Calculated properties

| Compound | Space group | Case | observed | Theory | Remark | Result |
|---|---|---|---|---|---|---|
| rhombohedral Au2CoGaSc4 | R-3m, No. 166 | - | - | GGA-PBEsol | - | energy of formation -0.64 eV/atom |
| monoclinic Se5Ti3 | C2/c, No. 15 | - | - | GFN1-xTB (tight binding) | - | density of states within about 0.4 eV of the Fermi level 2.379 states/eV per atom |
| PuGa2 | P6/mmm | +2.25% biaxial strain in the (11-20) plane | - | mTASK | - | density of states within about 0.2 eV of the Fermi level 0.919 states/eV per atom; mean Fermi velocity 2.367 10⁵ m/s; spin polarisation near the Fermi level 62.64 %; largest spin moment on one atom 5.650 μB |
| tetragonal As4CdCuGe2 | I-4, No. 82 | (001) in-plane biaxial strain of +2.4% | - | HSE | - | theoretical band gap 0.00 eV |
| HoSb2O4Cl | P4/mmm | - | - | HSE | - | net moment 0.50 μB/atom |
| monoclinic Br4ITl5 | C2/m, No. 12 | (001) in-plane biaxial strain of -1.5% | - | r²SCAN | - | lattice constant a 15.56 Å; lattice constant b 4.712 Å; lattice constant c 11.96 Å; density 6.420 g/cm³; mean distance to the nearest neighbour 3.329 Å; shortest distance from Tl to its first shell of neighbours 3.306 Å |
| orthorhombic Ag2SSe2Zr | Cmc21, No. 36 | - | - | r²SCAN | - | mean electron mass 0.83 m_e |
| Sn3Si4C5 | P3m1 | - | - | GGA-PBEsol | - | energy of formation 0.84 eV/atom |
| Pd2PtZn2O8 | C2/m | - | - | LAK | - | volume 11.8 Å³/atom |
| orthorhombic Ga4Mn3 | Immm, No. 71 | - | - | SevenNet-l3i5 (machine-learned potential) | - | energy of formation -0.03 eV/atom |
| trigonal F6MnPbZn | P312, No. 149 | - | - | GGA-PBEsol | - | net moment 0.56 μB/atom |
| Mn2Zn5Ga | Pbam | - | - | PET-OMat-S (machine-learned potential) | without LO-TO splitting | top optical phonon 227 cm-1 |
| hexagonal Ga2RuSc3Zn3 | P-62m, No. 189 | - | - | PET-OMat-S (machine-learned potential) | - | elastic constant C44 51.22 GPa; Poisson's ratio (Hill average) 0.322; longitudinal speed of sound in a polycrystal 4.777 km/s; transverse speed of sound in a polycrystal 2.450 km/s; elastic Debye temperature 313.7 K |
| monoclinic As5GaIn5N | Cm, No. 8 | under 4 GPa pressure | - | TM | - | density of states within about 0.4 eV of the Fermi level 0.106 states/eV per atom |
| OsSbP | Pmn21 | - | - | PBEsol0 | - | theoretical band gap 1.66 eV |
| TiAu4 | I4/m | -1% biaxial strain in the (001) plane | - | r2SCAN+rVV10+SOC | - | energy relative to the unstrained cell 0.994 meV/atom; mean in-plane stress, positive in tension -0.876 GPa |
| tetragonal CoFe6Mn3Ni6 | I4mm, No. 107 | +1.5% [001] uniaxial strain | - | r²SCAN | - | volume 11.8 Å³/atom |
| Ti5Ge2Si3 | P2/m | at 4.5 GPa | - | DFT-LDA | doubtful | density of states within about 0.2 eV of the Fermi level 0.555 states/eV per atom |
| trigonal CsCuF6Ge | P312, No. 149 | - | - | PBEsol+D3(BJ) | - | volume 17.8 Å³/atom |
| purple plague (Al2Au) | - | (111) in-plane biaxial strain of +2% | unstrained Al2Au (Fm-3m): volume = 18.00 Å³/atom (diffraction) | MACE-MPA-0 (machine-learned potential) | - | volume 19.0 Å³/atom |
| orthorhombic Cl10CsP2Rb3 | Pmm2, No. 25 | - | - | r²SCAN | - | bulk modulus 13 GPa |
| cubic Au12CuZn3 | Im-3m, No. 229 | (001) plane strained biaxially by +2.4%, remaining dimensions unchanged | - | GGA-PBEsol | - | energy relative to the unstrained cell 17.57 meV/atom; mean in-plane stress, positive in tension 6.845 GPa |
| Nb3Ru | Cmcm | +3% biaxial strain in the (001) plane | - | r2SCAN+rVV10 | - | density of states within about 0.2 eV of the Fermi level 0.573 states/eV per atom |
| orthorhombic CuGe4Lu2Rh | Amm2, No. 38 | -3% [010] uniaxial strain | - | GGA-PBEsol | - | density of states within about 0.2 eV of the Fermi level 0.301 states/eV per atom; energy relative to the unstrained cell 3.764 meV/atom; uniaxial stress, positive in tension -2.364 GPa |
| orthorhombic Br2CrF | Immm, No. 71 | - | - | rev-vdW-DF2 | - | hole mass (harmonic mean over directions) 1.466 m_e; largest spin moment on one atom 2.860 μB; magnetocrystalline anisotropy (positive for an easy axis) 0.038 meV/atom; magnetocrystalline anisotropy per volume (positive for an easy axis) 0.281 MJ/m³; orbital moment of the most magnetic element -0.003 μB |
| Pt3NiSe8 | R-3m | - | - | r2SCAN+D3(BJ) | - | lattice constant a 7.297 Å; lattice constant c 16.91 Å; density 8.152 g/cm³; mean distance to the nearest neighbour 2.446 Å |
| Ir6Cu3AlIn2 | C2/m | - | - | GGA-PBEsol | - | theoretical band gap 0.00 eV |
| orthorhombic Al4Cu2NiPt | Pmmm, No. 47 | - | - | HSE | - | theoretical band gap 0.00 eV |
| rhombohedral Se | R-3, No. 148 | under 4.5 GPa pressure | Se (trigonal, P3121) at ambient pressure: hole mass = 1.4 m_e (density-of-states) | rSCAN | - | hole mass (harmonic mean over directions) 1.733 m_e |
| tetragonal AsCs2Mg4Rb2Sb3 | I4mm, No. 107 | in the unit cell of Cs2K2Mg4Sb3As | - | PET-OMAD-S (machine-learned potential) | - | elastic constant C44 8.09 GPa; Poisson's ratio (Hill average) 0.271; longitudinal speed of sound in a polycrystal 3.098 km/s; transverse speed of sound in a polycrystal 1.736 km/s; elastic Debye temperature 180.5 K |
| orthorhombic FeGe2Nb | Pmmn, No. 59 | ferromagnetic alignment | - | r²SCAN | - | volume 15.3 Å³/atom |
| MnCuCo4Sn2 | P4/mmm | +0.75% biaxial strain in the (001) plane | - | HSE | doubtful: it relaxed to a cell whose proportions differ from the given one's by over 8% | net moment 1.36 μB/atom |